Calculated properties

Formula  Space group  Case  Functional  Remark  Result  expt.
orthorhombic MgScB4 (magnesium scandium boride)  #47  point defect Li(Mg), 1 in 4  DFT-PBE  doubtful: it includes the strain energy of another functional's geometry  ΔE_sub 0.4 eV  -
(001) rutile-type O2W surface  -  6.8 Å film  WC  -  workfunction 4.1 eV  O2W (P21/c): work function = 4.95 eV
tetragonal O3SrTi  #140  -  rigid-ion Morse (force field)  doubtful  cell volume per atom 12 Å^3/atom  volume = 11.84 Å³/atom (diffraction)
RhCo  R-3m  (11-20) surface, 6.5 Å film  DFT-PBEsol  -  workfunction 4.6 eV  -
MgZrInC  P-6m2  neutral Zr vacancy, 32-atom cell, from the pure elements  rev-vdW-DF2  doubtful: it includes the strain energy of another functional's geometry  E_f 5.5 eV  -
tetragonal BeO (beryllium oxide)  #136  (100) facet, 11.5 Å film  Tersoff (force field)  -  γ_surf 0.1 J m⁻²  -
(10-10) 4H-SZn surface  -  10.0 Å film  HSE06@PBE  -  electron affinity 3.6 eV  SZn (phase not stated): electron affinity = 3.9 eV (300 K)
(110) tetragonal Nb-Ru-Al compound NbRu2Al surface  #123  4.4 Å film  DFT-PBE  -  γ_surf 2.2 J m⁻²  -
trigonal GeSSe  #156  free-standing 2D crystal, 3 layers  PET-OMat-S+D3(BJ) (machine-learned potential)  -  cleavage energy 0.4 J m⁻²  -
rhombohedral AsBrTa  #160  free-standing 2D crystal, 1 layer  PBE+rVV10L  doubtful  workfunction 3.9 eV  -
C15 Ni2Zr  -  point defect Hf(Zr), 1 in 8  DFT-PBE  -  unit cell dimension a 6.963 angstrom; average distance from the dopant site to its 16 nearest neighbors 2.912 angstrom; ΔV_atom/V_atom -0.285 %  -
hexagonal SrAlGe (strontium aluminum germanide)  #187  (11-20) facet, 6.4 Å film  DFT-PBEsol  doubtful  density of states N(E) averaged over approximately EF ± 0.2 eV 0.424 states/eV per atom  -
(001) orthorhombic Pt-Sn compound PtSn4 surface  #68  6.4 Å film  DFT-PBEsol  -  workfunction 4.3 eV  PtSn4 (orthorhombic PtSn4, Ccce): work function = 4.7 eV (film, (010) face, photoemission secondary electron cut-off)
RhCuAl4  I422  -  PET-MAD-S 1.6 (machine-learned potential)  -  E_form -0.4 eV atom⁻¹  -
(11-20) rhombohedral Al2AsBi surface  #160  4.2 Å film  PBE+D3(BJ)  -  electron affinity 3.5 eV  -
trigonal BN  #156  point defect Si(B) (site 1 of 2), under +1% of biaxial strain in the (0001) plane, 1 in 18  HSE06@PBE  -  calculated E_gap (HOMO-LUMO) 2.237 eV; cell spin magnetic moment 1 μB; maximum atom-resolved spin moment 0.270 μB  -
CaC2-II  C2/c  -  PBEsol+D3  -  calculated width of the largest electronic gap close to EF 1.859 eV; calculated E_gap (HOMO-LUMO) 1.859 eV  -
cubic ordered CdSe0.75S0.25  #215  point defect S(Se)×, 32-atom cell  PBEsol+D3  -  calculated width of the largest electronic gap close to EF 0.748 eV; calculated E_gap (HOMO-LUMO) 0.748 eV  -
cubic ordered Al0.75Ga0.25P  #215  -  revPBE  doubtful: it includes the strain energy of another functional's geometry  ΔE_mix vs. F-43m AlP and F-43m GaP 2.101 meV/atom  -
delta-NW  -  -  WC  -  density of states N(E) averaged over approximately EF ± 0.2 eV 0.510 states/eV per atom; mean Fermi velocity ⟨vF⟩ 7.088 10⁵ m/s  -
orthorhombic PdNiSi2 (palladium nickel silicide)  #31  -  DFT-PBEsol  doubtful: it includes the strain energy of another functional's geometry  E_form -0.6 eV atom⁻¹  -
orthorhombic CoCu2S4 (cobalt copper sulfide)  #74  -  DFT (LDA)  doubtful: it includes the strain energy of another functional's geometry  ΔE_mix vs. Fd-3m Co3S4 and Fd-3m Cu3S4 -55.94 meV/atom  -
monoclinic Cu3In2AlO6 (copper indium aluminum oxide)  #12  (100) facet, 15.2 Å film  DFT-PBEsol  -  electron affinity 4.6 eV  -
CoNiGeSi  P21  -  DFT-r2SCAN  -  density of states N(E) averaged over approximately EF ± 0.2 eV 0.416 states/eV per atom  -
tetragonal LaOCl  P4/nmm  -  MACE-MPA-0 (machine-learned potential)  -  E_form -3.3 eV atom⁻¹  formation enthalpy = -1014 kJ/mol (powder, average of published experimental values)
cubic ordered BaZr0.5Ti0.5O3  #225  point defect Sr(Ba), 1 in 8  DFT-PBEsol  -  unit cell dimension a 8.131 angstrom; average distance from the dopant site to its 12 nearest neighbors 2.849 angstrom; ΔV_atom/V_atom -0.554 %  -
Mg2GeSiO6  R3  neutral Mg vacancy (site 2 of 2), 40-atom cell, from the pure elements  DFT-PBE  -  E_f 8.3 eV  -
2H-S2W  -  free-standing 2D crystal, 3 layers  r2SCAN+rVV10  -  cleavage energy 0.4 J m⁻²  -
(110) 3C-CSi surface  -  6.2 Å film, hydrogen-capped  DFT-HSE06  -  electron affinity 2.4 eV  -
W  Im-3m  Nb substituting for W, 1 in 32  PET-OMat-S (machine-learned potential)  -  ΔE_sub -0.3 eV  -
tetragonal V-Al compound V2Al5  #127  -  revPBE  -  density of states N(E) averaged over approximately EF ± 0.4 eV 0.589 states/eV per atom  -
BiSbSe3  R3m  sheet, 1 layer  PBE+D3  doubtful: it includes the strain energy of another functional's geometry  E_form -0.3 eV atom⁻¹  -